DFT results

Calculations on MgIn3 (I4/mmm) with PET-OMat-S (machine-learned potential) yield a volume of 25.4 Å³ per atom.
Calculations on BiSb7Te12 (R3m) with PBE+D3(BJ) yield a volume of 31.7 Å³ per atom.
With SevenNet-0 (machine-learned potential), we obtain for fully lithiated graphite (LiC6) a volume of 8.5 Å³ per atom.
With LDA, we obtain for Ga2PAs (P3m1) a volume of 21.2 Å³ per atom.
With r²SCAN+rVV10, we obtain for A7 elemental phosphorus a volume of 15.8 Å³ per atom. Measurements on P (Cmce) find a volume of 19.03 Å³/atom (293 K, diffraction).
With PET-OMAD-S (machine-learned potential), we obtain for LiCd (Fd-3m) a volume of 18.0 Å³ per atom.
Calculations on Ga5AlSbP5 (Cm) with GGA-PBE yield a volume of 22.2 Å³ per atom.
Calculations on AlSc2InN4 (P2/m) with LDA yield a volume of 10.7 Å³ per atom.
Calculations on SnPbGe2Si20 (P1) with PET-OMat-S (machine-learned potential) yield a volume of 21.9 Å³ per atom.
With MACE-MPA-0 (machine-learned potential), we obtain for MgHg3O4 (P3m1) a volume of 16.8 Å³ per atom.
With PET-MAD-S 1.6 (machine-learned potential), we obtain for Ga2AlInAs2BiSb (Pm) a volume of 27.9 Å³ per atom.
Calculations on AgAu (P4/mmm) with r²SCAN yield a volume of 17.3 Å³ per atom.
Calculations on TiSi3O8 (Immm) with r²SCAN yield a volume of 8.5 Å³ per atom.
Calculations on rock-salt NaCl (Fm-3m) with GGA-PBEsol yield a volume of 22.1 Å³ per atom. Experimentally, it has a volume of 22.43 Å³/atom (298 K, diffraction).
Calculations on O3-potassium chromium disulfide with r²SCAN yield a volume of 20.4 Å³ per atom. In the lab, KCrS2 (R-3m) shows a volume of 19.99 Å³/atom (diffraction).
With GGA-PBEsol, we obtain for zinc-blende SiGe (F-43m) a volume of 21.3 Å³ per atom.
With MACE-MPA-0 (machine-learned potential), we obtain for KNaPd4O6 (R3m) a volume of 16.6 Å³ per atom.
Calculations on cadmium carbodiimide (C2/m) with PET-MAD-S 1.6 (machine-learned potential) yield a volume of 13.2 Å³ per atom. Experiment gives CdCN2 (R-3m) a volume of 13.10 Å³/atom (diffraction).
Calculations on MgCdZn3Se5 (R3m) with PET-MAD-S 1.6 (machine-learned potential) yield a volume of 24.6 Å³ per atom.
With PET-OMAD-S (machine-learned potential), we obtain for ferroelectric LiTaO3 (R3c) a volume of 10.5 Å³ per atom. Experimentally, LiTaO3 (R3c) has a volume of 10.56 Å³/atom (diffraction).
With MACE-MPA-0 (machine-learned potential), we obtain for AlIn3 (Pm-3m) a volume of 24.6 Å³ per atom.
Calculations on SnSi2N4 (P21/m) with r²SCAN yield a volume of 12.3 Å³ per atom.
Calculations on Ge3Sn5 (Cm) with SevenNet-l3i5 (machine-learned potential) yield a volume of 30.9 Å³ per atom.
Calculations on Sr3Ca3Au2Zn2 (Amm2) with GGA-PBEsol yield a volume of 29.5 Å³ per atom.
With RPBE, we obtain for Pt2NiPdSi4 (Pm) a volume of 14.8 Å³ per atom.
Calculations on TiSnS3Se (Pm) with PBE+D3(BJ) yield a volume of 21.2 Å³ per atom.
With GGA-PBE, we obtain for rock-salt hafnium(III) nitride a volume of 11.7 Å³ per atom. In experiments on it, the volume is 11.53 Å³/atom (diffraction).
With PET-OMAD-S (machine-learned potential), we obtain for AlInPAs (Cm) a volume of 24.0 Å³ per atom.
Calculations on AgBiS (Pnma) with PET-OMat-S (machine-learned potential) yield a volume of 29.0 Å³ per atom.
Calculations on AlInGaAs3 (Cc) with PET-OMat-S (machine-learned potential) yield a volume of 25.5 Å³ per atom.
Calculations on KNaMn2Fe2As4 (Cmm2) with SevenNet-0 (machine-learned potential) yield a volume of 19.6 Å³ per atom.
Calculations on Sn3Ge5 (P-43m) with GGA-PBE yield a volume of 28.5 Å³ per atom.